DFT results

With PBEsol, we obtain for CdMnS2 (Cm) an average volume per atom of 22.3 Å^3/atom.
With PBEsol, we obtain for HfZrSbAs (P3m1) a DOS near E$_{F}$ (about ±0.4 eV) of 0.282 states/eV per atom, a highest Γ-point phonon frequency of the simulation cell of 269.0 cm⁻¹ and a configurational energy (P-6m2 ordering taken as zero) of 0.746 meV/atom.
Calculations on Ba1 Fe1 Ge1 O6 (P312, no. 149) (lattice fixed to that of BaRuGeO$_{6}$) with rSCAN yield a DOS near E$_{F}$ (about ±0.2 eV) of 0.700 states/eV per atom, a spin polarization near E$_{F}$ of 83.49 % and a largest local magnetic moment (spin contribution) of 2.513 Bohr magnetons.
With PBEsol, we obtain for Au9 Cu1 Zn2 (Cmmm, no. 65) a lowest ω$_{opt}$(Γ) (< 0 if imaginary) of 53.86 cm⁻¹.
With r2SCAN, we obtain for Ir3 Nb2 Ru3 (P-3m1, no. 164) an E$_{f}$ of -0.41 eV atom⁻¹.
With r²SCAN+SOC, we obtain for Cd1 Mg2 Te3 (I4/mmm, no. 139) (remark: doubtful: it includes the strain energy of another functional's geometry) an E$_{f}$ of -0.77 eV atom⁻¹.
Calculations on monoclinic FeNbO$_{4}$ (P2/c, no. 13) with HSE06 yield a magnetic moment of 0.83 Bohr magnetons per atom.
With HSE06, we obtain for Zr6RuO (P-1) a DOS near E$_{F}$ (about ±0.2 eV) of 0.373 states/eV per atom.
Calculations on Fe6 Ga1 Tl1 (P4/mmm, no. 123) (biaxially strained by -0.75% in the (001) plane) with CHGNet 0.3.0 (machine-learned potential) (remark: doubtful: it relaxed to a cell whose proportions differ from the given one's by over 8%) yield a total energy per atom referenced to zero strain of 0.225 meV/atom and an average in-plane stress (tensile positive) of -0.361 GPa.
Calculations on NbCo2Al3 (P4/mmm) with SevenNet-0 (machine-learned potential) yield an elastic stiffness constant C$_{44}$ of 71.26 GPa, a Poisson's ratio ν$_{H}$ in the Hill approximation of 0.395, a v$_{L}$ (polycrystal) of 6.540 km/s, a speed of sound (shear waves, polycrystal) of 2.726 km/s and a Debye temperature (elastic) of 386.2 K.
With PET-OMat-S (machine-learned potential), we obtain for Cd3 Hg2 S4 Te1 (R3m, no. 160) a G$_{Hill}$ of 15.18 GPa, a Young's modulus (Voigt–Reuss–Hill average) of 41.04 GPa, an elastic stiffness constant C$_{11}$ of 69.18 GPa, an elastic stiffness constant C$_{12}$ of 33.96 GPa, an elastic stiffness constant C$_{13}$ of 32.73 GPa and an elastic stiffness constant C$_{33}$ of 80.02 GPa.
Calculations on Hf1 La2 Mg1 O6 (R3, no. 146) with r2SCAN yield a strong-absorption onset (α = 10 μm⁻¹) of 5.348 eV, a 589 nm reflectivity of 13.21 %, a 589 nm refractive index of 2.142, an absorption index k at 589 nm of 0.000, a 193 nm refractive index of 2.474 and an absorption index k at 193 nm of 0.934.
With PBEsol, we obtain for Co3 Nb1 Ru1 Ta1 (R3m, no. 160) a unit cell dimension a of 4.739 Å, a c of 11.97 Å, a crystal density of 11.80 g cm⁻³, a mean nearest-neighbor separation of 2.512 Å, a smallest first-neighbour distance of niobium of 2.785 Å and a first-shell Nb bond distance (max.) of 2.938 Å.
Calculations on F34 Fe7 Sn7 (C2/m, no. 12) (lattice fixed to that of Fe$_{7}$Pb$_{7}$F$_{34}$) with HSE06 yield a largest local magnetic moment (spin contribution) of 4.219 Bohr magnetons.
With PBEsol, we obtain for wurtzite ZnS (P63mc) (+1.2% shear strain between [1-100] and [11-20]) an effective mass of electrons of 0.17 m_0. In experiments on unstrained ZnS (P63mc), the electron mass is 0.28 m_e (experimental value quoted from Madelung's 1992 compilation).
Calculations on B2 IrAl (Pm-3m) (at 12 GPa) with vdW-DF-cx yield an average volume per atom of 13.0 Å^3/atom.
With SevenNet-0 (machine-learned potential), we obtain for Al4 Co1 Mn8 Ni3 (P-43m, no. 215) (+0.8% uniaxial strain parallel to [110]) a total energy per atom referenced to zero strain of 0.114 meV/atom and a σ (uniaxial, tension positive) of 0.482 GPa.
With HSE06, we obtain for F1 O2 Rb1 Se1 (P2$_{1}$/m, no. 11) (biaxially strained by -0.8% in the (001) plane) a unit cell dimension a of 4.621 Å, a lattice constant b of 6.279 Å, a c of 7.622 Å, a crystal density of 3.392 g cm⁻³, a mean nearest-neighbor separation of 1.946 Å and a smallest first-neighbour distance of fluorine of 1.862 Å.
Calculations on Ca1 F12 Ni4 Sr1 (C2/m, no. 12) with B1WC yield a calculated band gap of 5.00 eV.
With GLLB-SC, we obtain for As6 Ge3 Mg4 P2 Si1 (P1, no. 1) an effective mass of electrons of 0.64 m_0.
With HSE06, we obtain for Bi2 F8 Fe1 (C2/m, no. 12) a largest local magnetic moment (spin contribution) of 3.595 Bohr magnetons.
Calculations on Ba1 Mn4 P4 Y1 (P4/mmm, no. 123) (1.5 GPa) with PBEsol+DMFT yield a calculated band gap of 0.00 eV.
Calculations on Bi2 P2 Sc1 Ti3 (P3m1, no. 156) (26% unlike-species pairs, P3m1 ordering) with HSE06 yield a calculated band gap of 0.00 eV.
With HSE06+D3(BJ), we obtain for Sb3 Sc1 Se4 Te2 (Cm, no. 8) a calculated lowest direct bandgap of 0.923 eV.